{"formula": "triclinic Ti4Sn14IrAsO40", "sg": "P-1", "xc": "r2SCANh", "E_f [eV atom⁻¹]": -2.1}
{"formula": "tetragonal ordered Ge0.25Si0.75", "sg": "I-42d", "xc": "r2SCAN+rVV10", "magnetic moment per atom [μ_B/atom]": 0.0}
{"formula": "KGdHfO4", "sg": "Pnma", "xc": "r2SCAN meta-GGA", "magnetic moment per atom [μ_B/atom]": 0.0}
{"formula": "tetragonal Ta2Bi", "sg": "P4/nmm", "xc": "rev-vdW-DF2", "density [g cm⁻³]": 14.04, "electronic DOS g(EF) [per eV per atom]": 0.638}
{"formula": "cubic yttrium platinum antimonide (YPtSb)", "sg": "F-43m", "measured": "volume = 23.05 Å³/atom (diffraction)", "xc": "r2SCAN meta-GGA", "V/N [A^3/atom]": 24}
{"formula": "monoclinic LaBiO4", "sg": "C2/c", "xc": "r2SCAN meta-GGA", "O vacancy formation energy E_vac at the surface [eV]": -0.05}
{"formula": "monoclinic ScHf4Ti2N8", "sg": "C2/m", "case": "He_{i} center", "xc": "r2SCAN meta-GGA", "remark": "in a cell of 15 atoms", "binding energy for single-He insertion [eV]": -0.74, "relaxation volume Ω_rel of an interstitial helium atom [Å3]": 1.5}
{"formula": "PbSnP4N8", "sg": "Pc", "case": "Si on P's site", "xc": "r2SCAN+rVV10, against HSE06's band edges", "deepest defect energy level (above the VBM or below the CBM, whichever is closer) [eV]": 0.52, "dopant acceptor level above the VBM [eV]": 0.52}
{"formula": "rhombohedral Ni6Zn5As2", "sg": "R-3m", "xc": "r2SCAN meta-GGA", "E_f [eV atom⁻¹]": -0.2}
{"formula": "CsTa13Nb8Si14N42", "sg": "P-6", "xc": "r2SCAN meta-GGA", "magnetic moment per atom [μ_B/atom]": 0.0}
{"formula": "hexagonal PdIn", "sg": "P6/mmm", "measured": "PdIn (Pm-3m): formation enthalpy = -122.8 kJ/mol (powder, 320 K, liquid-tin solution calorimetry)", "xc": "r2SCAN meta-GGA", "E_f [eV atom⁻¹]": -0.6}
{"formula": "weberite-type Y3TaO7", "sg": "C222_1", "case": "(101) facet", "xc": "r2SCAN meta-GGA", "ionisation energy [eV]": 6.4}
{"formula": "tetragonal NbO(AsO4)", "sg": "P4/n", "case": "(001) facet", "xc": "r2SCAN+rVV10", "surface energy per unit area [J/m^2]": 0.6}
{"formula": "trigonal CaBAsO5", "sg": "P3_1", "xc": "DD-RSH-CAM with spin-orbit coupling", "calculated Eg^dir − Eg (DD-RSH-CAM) [eV]": 0.06}
{"formula": "NaBiNi2Te2", "sg": "P63/mmc", "xc": "r2SCAN meta-GGA", "remark": "the magnetic order is undecided", "magnetic moment per atom [μ_B/atom]": 0.0}
{"formula": "cubic Zr4Co2N", "sg": "Fd-3m", "xc": "a learned potential, on slabs that it relaxed and DFT didn't", "mean surface energy γ of the equilibrium morphology (slabs relaxed by ML force field, not by DFT) [J/m^2]": 2.41, "surface area share of the dominant form in the equilibrium morphology (slabs relaxed by ML potential, not DFT) [%]": 24, "flatness of the Wulff polyhedron based on surface slabs relaxed only with a machine-learned force field": 1, "elongation of the Wulff polyhedron based on surface slabs relaxed by a machine-learned force field instead of DFT": 1, "sphericity Ψ of the Wulff construction from slabs optimized with a machine-learned interatomic potential and not with DFT": 0.99}
{"formula": "tetragonal BaAg2O2", "sg": "I4_1/amd", "xc": "r2SCAN+rVV10", "density [g cm⁻³]": 7.06, "decomposition energy (negative if stable) [meV per atom]": 36, "E_coh [eV atom⁻¹]": 4.16}
{"formula": "sylvanite (AgAuTe4)", "case": "(011) facet", "xc": "r2SCAN+rVV10", "surface energy per unit area [J/m^2]": 0.5}
{"formula": "rhombohedral SrPbSe2", "sg": "R-3m", "xc": "HSE06 with spin-orbit coupling", "offset of the lowest direct bandgap above the fundamental bandgap (HSE06 hybrid functional with spin–orbit interaction) [eV]": 0.00, "spin–orbit lowering of the HSE06 gap Eg [eV]": 0.46}
{"formula": "hexagonal LaMgGa", "sg": "P-62m", "case": "(21-31) facet", "xc": "r2SCAN meta-GGA", "surface energy per unit area [J/m^2]": 1.1}
{"formula": "monoclinic ZnBeGe2N4", "sg": "Pc", "xc": "r2SCAN meta-GGA", "magnetic moment per atom [μ_B/atom]": 0.0}
{"formula": "Li3InGa2O6", "sg": "C2/m", "xc": "r2SCAN+rVV10", "magnetic moment per atom [μ_B/atom]": 0.0}
{"formula": "tetragonal Cs2MgAlGe2", "sg": "P-4m2", "xc": "r2SCAN meta-GGA", "elastic shear modulus [GPa]": 12, "elastic modulus (E) [GPa]": 27}
{"formula": "monoclinic magnesium dimolybdate (MgMo2O7)", "sg": "P2_1/c", "xc": "DD-r2SCANH with spin-orbit coupling", "calculated energy band gap [eV]": 6.9}